First-principles data

rhombohedral C₂GaInTi₄ [R-3m, rhombohedral] by DFT (PBEsol) -> mean atomic volume 14.0 Å³ per atom
hexagonal PdS [P6₃/mmc, hexagonal], -2% biaxial strain in the (0001) plane by DFT-LDA -> lowest zone-centre optic mode frequency (negative when imaginary) 108.6 cm^-1
Ru2SiGe [P21] by DFT (PBEsol) -> polycrystalline shear modulus in the Voigt-Reuss-Hill approximation 98.17 GPa, VRH Young's modulus 255.1 GPa, VRH Poisson's ratio 0.299, longitudinal wave speed cL in a polycrystal 6.063 km/s, shear sound speed (polycrystalline) 3.246 km/s
RuAl2 [Fddd], +2.4% uniaxial strain along [010] by HSE06 hybrid DFT -> mean atomic volume 13.8 Å³ per atom
BaSrCrSnO6 [F-43m] by MACE-MPA-0 (machine-learned potential) -> mean atomic volume 13.2 Å³ per atom
rhombohedral Ag₅NiSn₂ [R3m, rhombohedral] by DFT (PBEsol) -> ΔEf 0.01 eV/atom
trigonal GeNScTi [P-3m1, trigonal] by DFT (PBEsol) (remark: without LO-TO splitting) -> top zone-centre optical mode 566 cm^-1
triclinic Cl₇FeTe [P1, triclinic], at 4 GPa by rev-vdW-DF2 -> mean atomic volume 23.3 Å³ per atom; vs lab value: Cl7FeTe (P1) at ambient pressure: volume = 29.35 Å³/atom (diffraction)
tetragonal AsNi₅Pb [P4/mmm, tetragonal] by PET-OMat-S (machine-learned potential) (remark: without LO-TO splitting) -> top zone-centre optical mode 283 cm^-1
Co6Sn5Al [Cmmm], no spin by HSE06 hybrid DFT -> mean atomic volume 14.2 Å³ per atom
trigonal Cl₆PuTl₂ [P-3m1, trigonal] by HLE17 (remark: doubtful) -> me* 2.69 m₀
trigonal Ga₆NP₅ [P3m1, trigonal] by HSE06 hybrid DFT -> theoretical minimum direct energy gap 0.427 eV
Hf5Ge3 [P63/mcm], at 4 GPa by r2SCAN meta-GGA -> DOS within ~0.4 eV of EF 0.441 states/eV per atom
NbTe₄W, isolated sheet, +0.5% uniaxial strain in its plane, at right angles to a shortest lattice vector by r2SCAN meta-GGA -> theoretical VBM–CBM gap 0.00 eV
hexagonal BrHOSr [P6₃mc, hexagonal] by r2SCAN meta-GGA -> C13 19.87 GPa, C33 63.58 GPa, C44 11.83 GPa, VRH Poisson's ratio 0.311, longitudinal wave speed cL in a polycrystal 3.927 km/s, shear sound speed (polycrystalline) 2.055 km/s
orthorhombic CdCu₂O₄Sn [Imm2, orthorhombic] by SevenNet-0 (machine-learned potential) (remark: not the ground state) -> mean atomic volume 16.0 Å³ per atom
Fe2Pd3Ni3 [Pmmm], -2% biaxial strain in the (001) plane by DFT-LDA -> mean atomic volume 11.8 Å³ per atom
tetragonal Al₂InPo₄Tl [P4/nbm, tetragonal] by BEEF-vdW (remark: doubtful: it includes the strain energy of another functional's geometry) -> ΔEf -0.25 eV/atom
tetragonal NbSb₂Si₂Zr [P4mm, tetragonal], on the lattice of ZrNbSi2As2 by DFT (PBEsol) -> C33 374.9 GPa, C44 162.7 GPa, VRH Poisson's ratio 0.241, longitudinal wave speed cL in a polycrystal 7.047 km/s, shear sound speed (polycrystalline) 4.116 km/s, Debye characteristic temperature from elastic data 531.6 K
cubic Cd₄STe₃ [P-43m, cubic] by PBEsol+D3(BJ) -> hole conductivity effective mass (directional harmonic mean) 0.164 m₀
hexagonal GaHf₄MgN₂ [P-6m2, hexagonal] by rSCAN -> DOS within ~0.2 eV of EF 0.401 states/eV per atom
FeCo3Ni3 [I4mm] by PET-OMat-S (machine-learned potential) -> lowest zone-centre optic mode frequency (negative when imaginary) 90.89 cm^-1
orthorhombic GePZr₃ [Cmcm, orthorhombic] by BEEF-vdW -> DOS within ~0.4 eV of EF 0.623 states/eV per atom
hexagonal Au₃Co₂Ti₃ [P-62m, hexagonal], at 8 GPa by DFT (PBEsol) -> mean atomic volume 14.0 Å³ per atom
monoclinic Cd₃Se₃TeZn [Pm, monoclinic] by DFT (PBEsol) -> theoretical minimum direct energy gap 0.597 eV
monoclinic Ba₂BiO₆Ta [C2/m, monoclinic], +3% biaxial strain in the (010) plane by HSE06 hybrid DFT (remark: doubtful: two programs disagree under PBEsol) -> ΔE vs. the undeformed cell 19.59 meV atom⁻¹
orthorhombic CuNiO₂ [Pmmm, orthorhombic] by PET-OMat-S (machine-learned potential) -> mean atomic volume 10.8 Å³ per atom
ScSbS2 [C2/c] by r2SCAN meta-GGA -> DOS within ~0.2 eV of EF 0.144 states/eV per atom
trigonal CSeTa₂Te [P3m1, trigonal] by rev-vdW-DF2 (remark: without LO-TO splitting) -> top zone-centre optical mode 583 cm^-1
Cr2NiCu [P4/mmm] by r2SCAN meta-GGA -> DOS within ~0.4 eV of EF 1.038 states/eV per atom, largest on-site spin moment 2.762 μB
hexagonal MoP [P6₃/mmc, hexagonal], -2% biaxial strain in the (0001) plane by DFT (PBEsol) -> DOS within ~0.2 eV of EF 0.424 states/eV per atom, average Fermi velocity 6.060 10⁵ m/s, ΔE vs. the undeformed cell 13.60 meV atom⁻¹, average in-plane stress (σxx + σyy)/2 (tensile > 0) -7.933 GPa
tetragonal LaS₄V [I4₁/a, tetragonal] by DFT (PBEsol) -> incompressibility 67 GPa